In experiments on Cu3PSe4 (Pmn21), the volume is 20.39 Å³/atom (diffraction). Within DFT (r2SCAN), Cu3PSe4 in Pmn21 is found to have an atomic volume of 20.4 Å³ per atom.

Ni5Cu2Sn in I4/mmm, No. 139 was studied in SevenNet-0 (machine-learned potential) (remark: without LO-TO splitting), where its ω_max(Γ) equals 255 cm-1.

AuInGa4Se8 in P-42m, No. 111 was studied in optB86b-vdW (remark: doubtful: it includes the strain energy of another functional's geometry), where its formation enthalpy equals -0.47 eV/atom.

Within vdW-DF-cx, CaSnTe2 in P4/mmm, No. 123 (remark: doubtful: the differences between the cells may be largely numerical noise or rounding) is found to have a second-order elastic constant C44 of 8.86 GPa.

Within DFT-LDA, PuSi2 in Cmmm, No. 65 is found to have a theoretical bandgap of 0.00 eV.

Within DFT-LDA, Ge2PbSe2Te2 in C2/m, No. 12 (remark: doubtful: it includes the strain energy of another functional's geometry) is found to have a formation enthalpy of 0.00 eV/atom.

Within MACE-MPA-0 (machine-learned potential), Ti6CoPd in Pm-3, No. 200 is found to have a formation enthalpy of -0.25 eV/atom.

Within DFT-LDA, CmS2 in P21/m is found to have a net spin moment of 0.00 μB/atom.

CdAsI in P21/m, No. 11 (-1.5% biaxial strain in the (001) plane) was studied in rVV10, where its atomic volume equals 34.3 Å³ per atom.

Within DFT (PBEsol), La2RuScSe6 in Fm-3m, No. 225 (at 1 GPa) is found to have a DOS near E_F (about ±0.2 eV) of 0.671 states/eV per atom.

Within rev-vdW-DF2, ZrWS3Se in Pm (+3% uniaxial strain along [001]) is found to have a DOS near E_F (about ±0.2 eV) of 0.578 states/eV per atom, a strain-induced change in total energy of 7.488 meV/atom and a tension-positive uniaxial stress of 3.936 GPa.

CuAgCdSiSe2Te2 in Ama2 was studied in hybrid DFT (HSE06), where its theoretical bandgap equals 1.02 eV.